Simulation summary

According to r2SCAN meta-GGA, Ta3V8Ir (space group R3m) has a volume of 14.5 Å³/atom. At the r2SCAN meta-GGA level, CaZrAs2 (space group R3m) shows a volume of 23.5 Å³/atom. According to r2SCAN meta-GGA, Ba2Mg12Si7 (space group P-3) has a volume of 22.1 Å³/atom. According to r2SCAN meta-GGA, LaYPt4In2 (space group P-6m2) has a volume of 21.1 Å³/atom. At the r2SCAN+rVV10 level, Ba2IrGa (space group R3m) shows a volume of 36.2 Å³/atom. According to r2SCAN meta-GGA, Nd4Ni7In8 (space group Cmmm) has a volume of 19.9 Å³/atom. At the r2SCAN meta-GGA level, Ca3Pd4Sn2P2 (space group P-3m1) shows a volume of 20.4 Å³/atom. At the r2SCAN meta-GGA level, CaRhIO6 (space group P-31c) shows a volume of 12.9 Å³/atom. According to r2SCAN meta-GGA, Ba3O2(PO4) (space group Cm) has a volume of 19.1 Å³/atom. According to r2SCAN+rVV10, Rb3Cu3As2 (space group R-3m) has a volume of 26.3 Å³/atom. According to r2SCAN+rVV10, La3ScSe6 (space group Pnnm) has a volume of 26.4 Å³/atom. At the r2SCAN meta-GGA level, Rb2BaNpO5 (space group Immm) shows a volume of 19.3 Å³/atom. At the r2SCAN meta-GGA level, Zr8Pd3Zn (space group P4/mmm) shows a volume of 20.1 Å³/atom. According to r2SCAN meta-GGA, MgAg8Au2 (space group C2/m) has a volume of 17.4 Å³/atom. According to r2SCAN+rVV10, CsDyTe4 (space group P4/nbm) has a volume of 36.6 Å³/atom. At the r2SCAN meta-GGA level, Sr8CuAg2 (space group Cm) shows a volume of 42.2 Å³/atom. At the r2SCAN meta-GGA level, Sc2Ga2Al (space group Fdd2) shows a volume of 18.6 Å³/atom. At the r2SCAN+U level, K4U3NpO12 (space group Im-3m) shows a volume of 15.9 Å³/atom. According to r2SCAN meta-GGA, CdO (space group P6_3mc) has a volume of 16.3 Å³/atom. Measurements on CdO (Fm-3m) find a volume of 12.94 Å³/atom (diffraction). At the r2SCAN+rVV10 level, Rb3Na2AuP2 (space group P6_3/mmc) shows a volume of 30.8 Å³/atom. At the r2SCAN+rVV10 level, Sn3SbTe2 (space group I4mm) shows a volume of 30.6 Å³/atom. According to r2SCAN meta-GGA, Nb4ZnGe (space group P4/mcc) has a volume of 16.9 Å³/atom. At the r2SCAN meta-GGA level, SrMnGe3 (space group P6_3/mmc) shows a volume of 19.8 Å³/atom. At the r2SCAN meta-GGA level, YZr5Ru6 (space group Cmmm) shows a volume of 17.7 Å³/atom. According to r2SCAN+rVV10, IrIn2SnBr (space group P4/mmm) has a volume of 27.0 Å³/atom. At the r2SCAN+U level, BiTiWO6 (space group C2) shows a volume of 13.0 Å³/atom. According to r2SCAN meta-GGA, EuAgMo2O8 (space group I-4) has a volume of 13.2 Å³/atom. At the r2SCAN+U level, Rb2Pu(PO4)2 (space group P-3) shows a volume of 18.4 Å³/atom. According to r2SCAN meta-GGA, TaZnGa2 (space group P4/mmm) has a volume of 15.3 Å³/atom. According to r2SCAN meta-GGA, La4RhAg2In (space group R-3m) has a volume of 27.1 Å³/atom. At the r2SCAN meta-GGA level, Nb3VMn8 (space group P1) shows a volume of 14.5 Å³/atom. According to r2SCAN+rVV10, Cs7SbH2Br2 (space group Imm2) has a volume of 46.6 Å³/atom.